First-principles data

WZrTaSi6 (Fmm2) by DFT (LDA) -> mean atomic volume 14.4 Å³/atom
Ag3AsS4 (Pmn2_1) by DFT-PBEsol -> mean atomic volume 21.7 Å³/atom [expt.: volume 22.33 Å³/atom (diffraction)]
PdGe (P213) by DFT (LDA) -> mean atomic volume 15.1 Å³/atom [expt.: PdGe (Pnma): volume 15.75 Å³/atom (diffraction)]
cubic CdO2 (Pa-3), -3.6% isotropic strain within the (110) plane by PET-OMAD-S (machine-learned potential) -> mean atomic volume 12.1 Å³/atom
GaRh2Hf (I4/mmm) by PET-MAD-S 1.6 (machine-learned potential) -> mean atomic volume 15.5 Å³/atom
LaRu2Ge2 (I4/mmm) by DFT-r2SCAN -> mean atomic volume 18.8 Å³/atom
B33 NiTi (Cmcm) by HSEsol -> mean atomic volume 13.1 Å³/atom [expt.: NiTi (P21/m): volume 13.68 Å³/atom (diffraction)]
CoNbSi (P4/nmm) by DFT-r2SCAN -> mean atomic volume 13.4 Å³/atom
AlIn3Sb4 (R3m) by DFT-PBEsol -> mean atomic volume 33.2 Å³/atom
CaGeSe2 (R-3m) by rev-vdW-DF2 -> mean atomic volume 24.9 Å³/atom
Rb3BAs2 (C2/c) by DFT (LDA) -> mean atomic volume 31.7 Å³/atom [expt.: volume 34.62 Å³/atom (diffraction)]
HgBaKAs (F-43m) by r2SCAN+D3(BJ) -> mean atomic volume 31.5 Å³/atom
ZnMgS2 (I-42d), at a pressure of 1 GPa by MACE-MPA-0 (machine-learned potential) -> mean atomic volume 21.3 Å³/atom
RuZrTe (F-43m), under uniaxial strain of +2.4% in the [111] direction by DFT-HSE06 -> mean atomic volume 20.6 Å³/atom
Hg2Cd4STe5 (P3m1) by DFT-r2SCAN -> mean atomic volume 33.7 Å³/atom
HfCaSb (P4/nmm) by PET-OMAD-S (machine-learned potential) -> mean atomic volume 25.4 Å³/atom